DFT results

| Crystal | Space group | Case | Functional | Volume per atom [Å³ per atom] | experimental value |
|---|---|---|---|---|---|
| CaV2O6 | C2/m | -2.4% biaxial strain in the (001) plane | HSE06 | 14.7 | - |
| monoclinic PbZrTi2O7 | P2_1/m | - | PBEsol | 12.9 | - |
| NaLiNb2Se4 | P-3m1 | - | r2SCAN | 19.3 | - |
| monoclinic W2Mo2P5As3 | Cm | at 6 GPa | PET-OMAD-S (machine-learned potential) | 14.8 | - |
| orthorhombic NbWCu2Rh2 | Imm2 | - | HSE06 | 14.0 | - |
| orthorhombic Sr3C | Cmme | - | CHGNet 0.3.0 (machine-learned potential) | 35.8 | - |
| tetragonal Mg6SnSiO2 | P4/mmm | - | r2SCAN | 15.4 | - |
| cubic magnesium bromide (MgBr2) | Fm-3m | - | HSE06 | 26.0 | - |
| orthorhombic InGa4P4Sb | Imm2 | +2% biaxial strain in the (001) plane | GFN1-xTB (tight binding) | 24.4 | - |
| rhombohedral YSc4N5 | R-3m | - | r2SCAN | 12.1 | - |
| orthorhombic FeGaZn | Pmmm | - | PBEsol | 14.8 | - |
| tetragonal ZrSnO4 | P-42_1m | - | PBEsol | 12.5 | - |
| BeSe2 | Pnnm | - | r²SCAN-L | 17.9 | - |
| simple cubic silicon | - | started as R-3m | LDA | 15.7 | Si (Fd-3m): volume = 20.02 Å³/atom (300 K, diffraction) |
| Ba4Zr3TiO12 | P4/mmm | at 2 GPa | r2SCAN | 14.2 | - |
| monoclinic GaAs3Sb4Se4Te8 | Pm | - | vdW-DF2 | 33.2 | - |
| Tl2MnSnTe4 | I-42m | - | r2SCAN | 33.3 | volume = 31.72 Å³/atom (175 K, diffraction) |
| cubic KLaHfTiO6 | F-43m | - | r2SCAN | 12.8 | - |
| Zr4NiGa | P4/mcc | - | PBEsol | 18.8 | - |
| triclinic C11H15AgCl2N2O2 | P1 | - | r²SCAN+D3(BJ)-ATM | 9.9 | - |
| AgAuZnSiTe4 | I-4 | - | r2SCAN | 29.6 | - |
| Pb4Cd2Te5Se | C2/m | - | PBEsol | 30.5 | - |
| SrCu3Ge4O12 | Im-3 | -1% biaxial strain in the (001) plane | r2SCAN | 9.5 | - |
| cubic RhCo7 | Fm-3m | +1.5% biaxial strain in the (001) plane | PBEsol | 11.1 | - |